{"compound": "Al5In", "space_group": "P2/m", "method": "PBE+D3", "remark": "doubtful: the k-mesh, or the interpolation on it, may be too coarse", "density of states within about 0.2 eV of the Fermi energy [states/eV per atom]": 0.355}
{"compound": "B2 RuSc", "space_group": "Pm-3m", "method": "MACE-MPA-0 (machine-learned potential)", "V/N [Å^3/atom]": 16.6, "measured": "volume = 16.43 Å³/atom (diffraction)"}